DFT results

Ba2NiS5Zr (#36) by r²SCAN+rVV10 => calculated Eg^dir 0.43 eV
Li2MgS4Si (#31) by DFT-r2SCAN => calculated Eg^dir 3.80 eV
B3Ba3FO9Zn2 (#62) by DFT-HSE06 => calculated Eg^dir 5.42 eV, calculated electronic band gap Eg with SOC included 5.43 eV
F2H2Sn (#4) by DFT-HSE06 => calculated Eg^dir 5.14 eV, calculated electronic band gap Eg with SOC included 4.68 eV, calculated minimum direct band gap with spin-orbit coupling 5.06 eV
C14H18O2 (#2) by DFT-HSE06 => calculated Eg^dir 3.95 eV, calculated electronic band gap Eg with SOC included 3.95 eV
I6PbTh (#163) by DFT-HSE06 => calculated Eg^dir 3.21 eV, calculated electronic band gap Eg with SOC included 2.37 eV, calculated minimum direct band gap with spin-orbit coupling 2.52 eV
spinel MnO4Rh2 by DFT-HSE06 => calculated Eg^dir 2.74 eV
BaF2 (P-62m) by DFT-HSE06 => calculated Eg^dir 8.41 eV, calculated electronic band gap Eg with SOC included 8.37 eV; vs experiment: BaF2 (Fm-3m): smallest direct gap 11.0 eV (far-UV reflectance), band gap 10.5 eV
BiNp2O9Rb3 (#164) by DFT-HSE06 => calculated Eg^dir 2.78 eV
Cl6CuK2Mn (#139) by DFT-HSE06 => calculated Eg^dir 1.61 eV
ordered Cd0.2Zn0.8Te0.8Se0.2 (#44) by GW (G₀W₀@r²SCAN) => calculated Eg^dir 2.25 eV, Z_VBM 0.78, Z_CBM 0.80, calculated electronic band gap Eg with SOC included 2.02 eV, calculated minimum direct band gap with spin-orbit coupling 2.02 eV
C14H15BrN2O2 (#5) by DFT-HSE06 => calculated Eg^dir 3.90 eV, calculated electronic band gap Eg with SOC included 3.87 eV
Cs4O4Ru (#12) by r²SCAN+rVV10 => calculated Eg^dir 0.79 eV
ordered Ba3Sb1.5As0.5 (#14) by DFT-HSE06 => calculated Eg^dir 1.36 eV, calculated electronic band gap Eg with SOC included 1.27 eV, calculated minimum direct band gap with spin-orbit coupling 1.27 eV
orthorhombic ClNaO4 (#63) by DFT-HSE06 => calculated Eg^dir 8.24 eV, calculated electronic band gap Eg with SOC included 7.89 eV
C9H7ClF3NO4S (#2) by DFT-HSE06 => calculated Eg^dir 3.88 eV, calculated electronic band gap Eg with SOC included 3.88 eV
Ge4Se3S (Pmn21) by DFT-HSE06 => calculated Eg^dir 1.19 eV, calculated electronic band gap Eg with SOC included 1.12 eV; vs experiment: GeS0.25Se0.75 (alloy, Pnma): band gap 1.27 eV (nanostructure, diffuse reflectance)
MgZn2Br6·6H2O (#71) by DFT-HSE06 => calculated Eg^dir 5.09 eV, calculated electronic band gap Eg with SOC included 4.96 eV, calculated minimum direct band gap with spin-orbit coupling 4.96 eV
MgAlF5 (C2/c) by DFT-HSE06 => calculated Eg^dir 9.51 eV, calculated electronic band gap Eg with SOC included 9.51 eV
Rb2Ag2NpTe4 (C2/m) by DFT-HSE06 => calculated Eg^dir 0.87 eV
SrHCl3 (P21/c) by DFT-HSE06 => calculated Eg^dir 6.97 eV, calculated electronic band gap Eg with SOC included 6.88 eV
Ba2NiO6Po (#12) by DFT-HSE06 => calculated Eg^dir 2.09 eV, calculated electronic band gap Eg with SOC included 2.12 eV
LaIrF6 (Fm-3m) by DFT-r2SCAN => calculated Eg^dir 2.84 eV, calculated electronic band gap Eg with SOC included 2.53 eV
C2CuNaO6 (#148) by DFT-HSE06 => calculated Eg^dir 2.16 eV
K2MnSnI6 (R-3) by r²SCAN+U+rVV10 => calculated Eg^dir 2.27 eV, calculated electronic band gap Eg with SOC included 2.13 eV
Mg3MoN3 (Cmcm) by DFT-HSE06 => calculated Eg^dir 0.59 eV
CaMg2N4W (#31) by DFT-HSE06 => calculated Eg^dir 4.61 eV, calculated electronic band gap Eg with SOC included 4.39 eV, calculated minimum direct band gap with spin-orbit coupling 4.60 eV
RuTeTi (#216) by DFT-HSE06 => calculated Eg^dir 1.96 eV, calculated electronic band gap Eg with SOC included 1.63 eV, calculated minimum direct band gap with spin-orbit coupling 1.93 eV
Br5Ca2Cs3I2 (#139) by DFT-HSE06 => calculated Eg^dir 5.36 eV, calculated electronic band gap Eg with SOC included 5.04 eV, calculated minimum direct band gap with spin-orbit coupling 5.04 eV
CuRhSe2 (#11) by DFT-HSE06 => calculated Eg^dir 1.38 eV, calculated electronic band gap Eg with SOC included 0.77 eV
Br3F3N3P3 (#36) by DFT-HSE06 => calculated Eg^dir 5.99 eV, calculated electronic band gap Eg with SOC included 5.90 eV
Cs3PaPb2S6 (#12) by DFT-HSE06 => calculated Eg^dir 2.78 eV, calculated electronic band gap Eg with SOC included 2.54 eV, calculated minimum direct band gap with spin-orbit coupling 2.64 eV